{"compound": "Sc6AlSnC2", "space_group": "Fm-3m", "method": "LDA", "bulk modulus B [GPa]": 115}
{"compound": "HfTi2", "space_group": "P6/mmm", "method": "rev-vdW-DF2", "DOS near E_F (about ±0.2 eV) [states/eV per atom]": 0.903, "average Fermi velocity [10⁵ m/s]": 2.676}
{"compound": "Y2BiSbTe6", "space_group": "Pm", "method": "r²SCAN", "wavenumber of the lowest-lying optical phonon at the Brillouin zone centre (negative if imaginary) [1/cm]": 39.94}
{"compound": "AlGeP", "space_group": "P3m1", "method": "r2SCAN+SOC", "heat of formation [eV per atom]": -0.44}
{"compound": "TaMoRu2Au2", "space_group": "Amm2", "method": "vdW-DF-C09", "DOS near E_F (about ±0.4 eV) [states/eV per atom]": 0.699}
{"compound": "WRu4Al3", "space_group": "I4/mmm", "system": "-0.75% uniaxial strain along [100]", "method": "HSE06", "wavenumber of the lowest-lying optical phonon at the Brillouin zone centre (negative if imaginary) [1/cm]": 145.0}
{"compound": "K2YBiSe2S2", "space_group": "P2/m", "method": "r²SCAN", "average high-frequency dielectric constant": 5.874, "directionally averaged long-wavelength refractive index": 2.424}
{"compound": "MgZrN2", "space_group": "I41/amd", "method": "r²SCAN", "a [Å]": 4.457, "unit cell dimension c [Å]": 9.198, "D_calc [g/cm3]": 5.218, "average nearest-neighbor distance [Å]": 2.217, "shortest N–neighbor distance in the first coordination shell [Å]": 2.213, "maximum distance from N to its first-shell neighbors [Å]": 2.386}
{"compound": "AgBTeSe", "space_group": "I212121", "method": "PBEsol", "remark": "doubtful: the cell and its end members may not have kept one structure", "formation energy referenced to the I-42d phases of AgBSe2 and AgBTe2 [meV atom⁻¹]": 6.912}
{"compound": "Ca3Ag2Ga", "space_group": "P4/mmm", "method": "r²SCAN", "DOS near E_F (about ±0.2 eV) [states/eV per atom]": 0.569, "ħω_p (directional average) [eV]": 5.280, "in-plane Drude plasma frequency [eV]": 5.695, "c-axis Drude plasma frequency [eV]": 4.335, "bulk resistivity × MFP, directional mean [10⁻¹⁶ Ω m²]": 13.74, "ρλ figure of merit for basal-plane transport [10⁻¹⁶ Ω m²]": 11.80}
{"compound": "InGa3As3P", "space_group": "Pm", "method": "r²SCAN", "mean distance d_avg of the 2 nearest atoms from the P site [Å]": 2.355}
{"compound": "Mg4AlSn", "space_group": "P4/mmm", "method": "HSE06", "DOS near E_F (about ±0.2 eV) [states/eV per atom]": 0.264}
{"compound": "BaSr3Ni4Si4", "space_group": "I4mm", "system": "+2.25% biaxial strain in the (100) plane", "method": "optPBE-vdW", "remark": "doubtful", "total energy per atom referenced to zero strain [meV atom⁻¹]": 4.413}
{"compound": "CaLaPd2As2", "space_group": "P-3m1", "method": "SevenNet-0 (machine-learned potential)", "mean atomic volume [Å³ per atom]": 22.2}
{"compound": "TaPt", "space_group": "P4/mmm", "method": "r2SCAN+SOC", "DOS near E_F (about ±0.2 eV) [states/eV per atom]": 0.519}
{"compound": "CaAuF5", "space_group": "P-1", "system": "(001) in-plane biaxial strain of -1%", "method": "r²SCAN", "a [Å]": 4.246, "unit cell dimension c [Å]": 5.987, "D_calc [g/cm3]": 4.705, "average nearest-neighbor distance [Å]": 1.984, "shortest F–neighbor distance in the first coordination shell [Å]": 1.925, "maximum distance from F to its first-shell neighbors [Å]": 2.123}
{"compound": "LaCrSi2", "space_group": "Cmcm", "method": "HSE12s", "remark": "not the ground state", "total magnetic moment per atom [μB/atom]": 1.12}
{"compound": "titanium diselenide", "space_group": "Pbcn", "system": "(001) in-plane biaxial strain of -0.8%", "method": "PBEsol", "remark": "without LO-TO splitting", "highest-frequency Γ mode without LO–TO splitting [1/cm]": 324}
{"compound": "KMgBi", "space_group": "P4/nmm", "system": "at a pressure of 2 GPa", "expt.": "KMgBi (P4/nmm) at ambient pressure: band gap = 0.02 eV (single crystal, 5.2 K, scanning tunnelling spectroscopy)", "method": "HSE06", "computed E_g [eV]": 1.23}
{"compound": "LiBSnO4", "space_group": "I-4", "method": "QSGW", "computed E_g [eV]": 6.76}
{"compound": "Zr4GaC2S", "space_group": "P-6m2", "method": "HSE06", "mean atomic volume [Å³ per atom]": 16.1}
{"compound": "Zr2Al3Ge", "space_group": "Pmm2", "method": "PBEsol", "heat of formation [eV per atom]": -0.39}
{"compound": "AsP", "space_group": "P-3m1", "system": "at a pressure of 4 GPa", "method": "LDA (VWN)", "DOS near E_F (about ±0.2 eV) [states/eV per atom]": 0.176, "average Fermi velocity [10⁵ m/s]": 8.485}
{"compound": "PdPtBr6", "space_group": "R-3", "method": "PBEsol", "remark": "doubtful: a missing or small moment may come from starting with too little spin, or none; without LO-TO splitting", "highest-frequency Γ mode without LO–TO splitting [1/cm]": 208}
{"compound": "Li6Cl2IBr3", "space_group": "P1", "method": "PBEsol", "average high-frequency dielectric constant": 2.863, "directionally averaged long-wavelength refractive index": 1.692}
{"compound": "Rh2In3", "space_group": "P-3m1", "system": "at a pressure of 8 GPa", "method": "HSE06", "mean atomic volume [Å³ per atom]": 18.1}
{"compound": "Sc2RuFe", "space_group": "P4/mmm", "method": "WC", "total magnetic moment per atom [μB/atom]": 0.30}
{"compound": "D022 VNi3", "method": "r2SCAN+rVV10", "computed E_g [eV]": 0.00}
{"compound": "rock-salt quicklime", "system": "(110) in-plane biaxial strain of +1%", "expt.": "unstrained CaO (Fm-3m): volume = 13.97 Å³/atom (293 K, diffraction)", "method": "PET-OMat-S+D3(BJ) (machine-learned potential)", "mean atomic volume [Å³ per atom]": 14.0}
{"compound": "NaScCdCl6", "space_group": "P3", "method": "SevenNet-l3i5 (machine-learned potential)", "mean atomic volume [Å³ per atom]": 23.2}
{"compound": "K2PdSe2", "space_group": "Immm", "method": "PBEsol", "remark": "doubtful", "ε_s": 10.6}
{"compound": "CsScSeTe", "space_group": "R3m", "method": "r²SCAN", "remark": "without LO-TO splitting", "highest-frequency Γ mode without LO–TO splitting [1/cm]": 255}